Simulation summary

SnPSe3 in P21/c | LDA | hole eff. mass (directional harmonic avg.) 0.396 m0
ordered Sn$_{0.75}$Ge$_{0.25}$Te$_2$ in P2/m | HSE06 | calculated energy band gap 0.00 eV
Ga3P2As in Imm2 | PET-MAD-S 1.6 (machine-learned potential) | θ$_D$ from the mean sound velocity 379.5 K
Pt in Fm-3m | r²SCAN | bulk modulus B$_0$ 273 GPa; vs experiment: bulk modulus 279 GPa
PtTe$_4$V in P2/m | LDA | electronic DOS in a window of about ±0.2 eV centered on the Fermi energy 0.656 states/eV per atom | spin polarization ratio near the Fermi energy 47.85 % | maximum site-projected spin moment 1.412 μB
C$_4$Ge$_2$HfSi$_5$ in Pmm2 | GFN1-xTB (tight binding) | electronic DOS in a window of about ±0.4 eV centered on the Fermi energy 0.128 states/eV per atom
Fe$_4$N in Pm-3m, -0.5% uniaxial strain parallel to [001] | GGA-PBEsol | mass density 7.799 g/cm^3 | average lateral strain 0.155 %; vs experiment: unstrained Fe4N (roaldite, γ', Pm-3m): density 7.21 g/cm³
WTaTe4, sheet, +1.5% biaxial strain in its plane | RPBE | electronic DOS in a window of about ±0.2 eV centered on the Fermi energy 0.372 states/eV per atom
BaCCd$_2$Se in P3m1, (0001) in-plane biaxial strain of +2% | LDA | strain energy per atom 6.092 meV per atom | mean biaxial stress (tension positive) 2.105 GPa
MoSe$_4$Ta, two-dimensional structure | MS2 | electronic DOS in a window of about ±0.2 eV centered on the Fermi energy 0.569 states/eV per atom
Ga$_2$PdPt in P4/mmm | AM05 | ΔE$_f$ -0.57 eV atom⁻¹
Al in Fm-3m | MACE-MPA-0 (machine-learned potential) | atomic volume 16.5 Å^3/atom; vs experiment: volume 16.41 Å³/atom (diffraction)
bcc Mo, (001)-plane biaxial strain: +1.5%, cell clamped out of plane | GGA-PBE (remark: doubtful) | strain energy per atom 13.04 meV per atom
Al$_6$Cu$_2$Mn$_3$Ni in P2/m | GGA-PBE | net magnetic moment μ 0.52 μB/atom
alpha-quartz-type AlO$_4$P, pressurized to 10 GPa | r2SCANh | calculated energy band gap 7.86 eV; vs experiment: AlO4P (phase not stated) at ambient pressure: optical gap 8.1 eV
FePtNi6 in Fm-3m | GGA-PBE | lowest optical phonon frequency at Γ (imaginary shown as negative) 104.7 cm⁻¹